Simulation summary

According to RPBE, the (01-12) surface of Sc3Ti4WN8 (R-3m) has a ΔE_H (RPBE) of -0.48 eV.
According to DD-RSH-CAM with spin-orbit coupling, In₂P₃N₇ (P4̄2₁m) has a theoretical bandgap difference (lowest direct − fundamental, DD-RSH-CAM) of 0.53 eV.
According to DFT (r2SCAN), Y₂Ta₂O₅N₂ (I4₁22) has a shear modulus of 99 GPa and a Young's modulus of 251 GPa.
At the r²SCAN+rVV10 level, ordered Mg₀.₅Zn₀.₅Te (P4̄m2) shows a ΔHf of -0.8 eV atom⁻¹.
At the band alignment (HSE06, as a correction to r²SCAN+rVV10) level, an ordered Mg₀.₇₅Cd₀.₂₅Se(010) slab (Pmn2₁) (atoms: as cut, against: water) shows a HER driving force of conduction-band electrons at pH 7 from HSE06 of 1.48 eV, a band-edge overpotential for oxygen evolution χ(O₂) at pH 7 (HSE06) of 0.56 eV and a min(HER margin, OER margin) at pH = 7 from HSE06 of 0.56 eV.
At the r²SCAN+rVV10 level, Tl₄Al₂SiTe₂S₅ (P1̄) shows a D_calc of 5.53 g/cm^3 and an E_coh of 3.75 eV atom⁻¹.
At the DFT (r2SCAN) level, NaCl-type cerium(III) nitride (no spin) shows a volume of 16 Å³ per atom. In the lab, CeN (Fm-3m) shows a volume of 15.73 Å³/atom (diffraction).
According to hybrid DFT (HSE06), FeCr2S4 (C2/m) has a theoretical electronic band gap of 1.6 eV.
At the DFT (PBEsol) level, Hf3V2N6 (R-3m) shows a ΔHf of -1.5 eV atom⁻¹.
At the DFT (r2SCAN) level, a Zr₃P(211) slab (P4₂/n) shows a specific surface energy of 1.9 J m⁻².
At the DFT (r2SCAN) level, BaScO₃ (Pm3̄m) shows a D_calc of 5.25 g/cm^3, an energy relative to the most stable decomposition products of 101 meV per atom, an E_coh of 5.96 eV atom⁻¹ and a DOS(EF) of 0.69 per eV per atom.
At the DFT (r2SCAN) level, HoCo₂Si₂ (I4/mmm) (remark: 4f moments left out) shows a magnetic moment per atom of 0.0 μ_B/atom.
At the DFT (r2SCAN) level, MgInI₃ (Pnma) shows a shear modulus of 8 GPa and a Young's modulus of 19 GPa.
According to DFT (r2SCAN), NaHg₂InS₄ (I4̄2m) has a volume of 26 Å³ per atom.
At the DFT (r2SCAN) level, GdAg₁₅Al₇[BO₃(OH)](BO₄)₇ (P1) (remark: the magnetic order is undecided) shows a magnetic moment per atom of 0.1 μ_B/atom.
According to hybrid DFT (HSE06), Ga₂SiSe₄ (I222) has a theoretical smallest direct gap of 2.79 eV.